Calculated properties

Task: estimate the r2SCAN meta-GGA result for full-Heusler Fe$_2$VSi.
Answer: maximum local magnetic moment 1.45 Bohr magnetons, magnetic polarization J 0.00 T and Fermi-level spin polarization magnitude 0.00 %

Task: estimate the r2SCAN+rVV10 result for tetragonal Sr$_3$PtBO$_2$N(1 1 2) in #129.
Answer: work function Φ 2.33 eV

Q: What does r2SCAN meta-GGA give for the (10-11) surface of Ti3Mo2GeC4 in P63/mmc?
A: The specific surface energy is 2.15 J m⁻².

Task: estimate the r2SCAN+rVV10 result for AgMg2InS4 in I-42m.
Answer: total magnetic moment per atom 0.00 μB per atom

Q: What does G0W0 with spin-orbit coupling give for monoclinic InGa$_3$(BO$_3$)$_4$ in #14?
A: The calculated electronic band gap is 6.86 eV.

Task: estimate the r2SCAN+D4 result for triclinic Zn$_2$FeRu(P$_2$O$_7$)$_2$ in #2.
Answer: theoretical density 4.36 g/cm³ and formation energy with respect to competing phases 72 meV per atom

Task: estimate the a hybrid's calculation of manganese's light (HSE06 ΔSCF on r2SCAN+U's structure, scaled to measurement) result for monoclinic Ca$_2$Ge$_3$O$_8$ in #12 (ion: Mn2+).
Answer: Mn²⁺ photoluminescence (PL) energy 2.09 eV

Q: What does a hybrid's calculation of manganese's light (HSE06 ΔSCF on r2SCAN+U's structure, scaled to measurement) give for rhombohedral Mg$_3$ZnO$_4$ in #166?
A: The Mn²⁺ photoluminescence (PL) energy is 1.71 eV.

Task: estimate the r2SCAN meta-GGA result for monoclinic La$_5$Y$_3$O$_{12}$(1 1 $\bar{1}$) in #6.
Answer: specific surface energy 0.99 J m⁻²

Task: estimate the r2SCAN meta-GGA result for RuGe8Te2 in P-3m1.
Answer: modulus of rigidity 47 GPa and elastic modulus 117 GPa

Task: estimate the the study of a defect (r2SCAN+rVV10, against HSE06's band edges) result for P incorporated on the Te sublattice in orthorhombic Zn$_3$BeTe$_4$ in #31.
Answer: formation energy of the defect with the Fermi level at mid-gap, under growth conditions that favour it -0.04 eV

Task: estimate the r2SCAN meta-GGA result for the (10-12) surface of TiP in P63/mmc.
Answer: work function Φ 3.35 eV

Task: estimate the r2SCAN+U, scaled to measurement result for trigonal SrMg$_2$N$_2$ in #164 (remark: relaxed in a mixed state, so perhaps too high).
Answer: r²SCAN+U emission energy E$_{em}$ of Mn²⁺ 2.06 eV

Task: estimate the r2SCAN meta-GGA result for monoclinic La$_2$Ir$_2$Al in #15.
Answer: calculated electronic band gap 0.00 eV

Task: estimate the r2SCAN meta-GGA result for the (3 1 $\bar{2}$) surface of monoclinic Sm$_2$O$_2$(CO$_3$) in #15 (remark: 4f levels left out).
Answer: VBM depth below vacuum 5.82 eV

Q: What does HSEsol give for Cd11Zn4AlPTe15 in Cm?
A: The calculated electronic band gap is 1.70 eV.